According to r2SCAN meta-GGA, Ag3Au3Sn2 [P-6m2] has a cell volume per atom of 19.0 Å³ per atom.

According to SevenNet-0 (machine-learned potential), RbLaHfZrO6 [Cm] (1 + 1 superlattice) has a cell volume per atom of 14.6 Å³ per atom.

According to SevenNet-0 (machine-learned potential), BiScO3 [R3c] has a cell volume per atom of 14.1 Å³ per atom. As measured, BiScO3 (C2) has a volume of 13.73 Å³/atom (diffraction).

At the DFT (PBEsol) level, ordered Mg0.5Zn0.5O [P-4m2] (4 + 4 superlattice) shows a cell volume per atom of 11.9 Å³ per atom.

According to DFT (PBE), A-type Y2O3 [P-3m1] has a cell volume per atom of 13.8 Å³ per atom. Experimentally, Y2O3 (Ia-3) has a volume of 14.90 Å³/atom (295 K, diffraction).

According to PBE+D3(BJ), TiSnS2TeSe [P3m1] (1 + 1 superlattice) has a cell volume per atom of 23.1 Å³ per atom.

At the DFT-LDA level, PdNiSiGe [P21] (2 + 2 superlattice) shows a cell volume per atom of 13.7 Å³ per atom.

According to r2SCAN meta-GGA, bcc W has a cell volume per atom of 15.7 Å³ per atom. Measurements on W (Im-3m) find a volume of 15.85 Å³/atom (298 K, diffraction).

At the DFT (PBE) level, Ga2AlBP4 [Pm] shows a cell volume per atom of 18.4 Å³ per atom.

According to DFT-LDA, KTlTeCl6 [F-43m] (1 + 1 superlattice) has a cell volume per atom of 25.6 Å³ per atom.

According to r2SCAN meta-GGA, CsSnCl2Br perovskite [P4/mmm] has a cell volume per atom of 36.3 Å³ per atom.

At the DFT (PBEsol) level, ordered Sc0.5In0.5N [P3m1] (2 + 2 superlattice) shows a cell volume per atom of 14.6 Å³ per atom.

According to DFT (PBEsol), Na6BiP [P-6m2] (1 + 1 superlattice) has a cell volume per atom of 26.7 Å³ per atom.

According to PET-OMat-S (machine-learned potential), ordered Sn0.25Ge0.75Se [Pm] has a cell volume per atom of 25.2 Å³ per atom.

At the DFT-LDA level, ordered GaSb0.75P0.25 [P-43m] shows a cell volume per atom of 25.5 Å³ per atom.

At the PET-OMat-S (machine-learned potential) level, cristobalite-like GeSe2 [I-42d] shows a cell volume per atom of 30.0 Å³ per atom.

At the DFT (PBEsol) level, ordered In0.5Al0.5N [P3m1] shows a cell volume per atom of 12.9 Å³ per atom.

At the SevenNet-0 (machine-learned potential) level, TiRuRhCo [Pmmm] shows a cell volume per atom of 13.5 Å³ per atom.

According to PET-OMAD-S (machine-learned potential), RuPd [P-3m1] (3 + 3 superlattice) has a cell volume per atom of 13.9 Å³ per atom.

At the r2SCAN meta-GGA level, HfZrCN [C2/m] (1 + 1 superlattice) shows a cell volume per atom of 12.3 Å³ per atom.

At the DFT-LDA level, SnGeSi6 [P3m1] (2 + 2 superlattice) shows a cell volume per atom of 21.3 Å³ per atom.

According to PET-OMat-S (machine-learned potential), AlInMnNi [P4/mmm] (4 + 4 superlattice) has a cell volume per atom of 14.4 Å³ per atom.

At the DFT (PBEsol) level, In4Al2PNSb4 [P-4m2] (1 + 1 superlattice) shows a cell volume per atom of 27.3 Å³ per atom.

According to PET-MAD-S 1.6 (machine-learned potential), ordered GaSb0.5As0.5 [Pmn21] (4 + 4 superlattice) has a cell volume per atom of 25.8 Å³ per atom.

At the PET-OMat-S (machine-learned potential) level, Mo2Ni2Cu2AlIr [Pmmm] (2 + 2 superlattice) shows a cell volume per atom of 13.2 Å³ per atom.

According to PET-OMAD-S (machine-learned potential), CdHgZn2S2Se2 [P3m1] (3 + 3 superlattice) has a cell volume per atom of 23.6 Å³ per atom.

At the PET-OMat-S (machine-learned potential) level, Pt3PdSi2Ge2 [Pm] (1 + 1 superlattice) shows a cell volume per atom of 16.0 Å³ per atom.

At the r2SCAN meta-GGA level, wurtzite HgSe shows a cell volume per atom of 29.7 Å³ per atom. In the lab, HgSe (F-43m) shows a volume of 27.98 Å³/atom (diffraction).

At the PET-MAD-S 1.6+D3(BJ) (machine-learned potential) level, ordered AlAs0.5P0.5 [P-4m2] shows a cell volume per atom of 21.4 Å³ per atom.

According to MACE-MPA-0 (machine-learned potential), ordered Ge0.5Si0.5O2 [P21] has a cell volume per atom of 15.9 Å³ per atom.

At the SevenNet-l3i5 (machine-learned potential) level, CdHgO2 [P3m1] shows a cell volume per atom of 17.8 Å³ per atom. As measured, CdHgO2 (C2/m) has a volume of 15.04 Å³/atom (diffraction).

At the PET-OMat-S (machine-learned potential) level, Ti4P2IBr [P-6m2] (1 + 1 superlattice) shows a cell volume per atom of 18.1 Å³ per atom.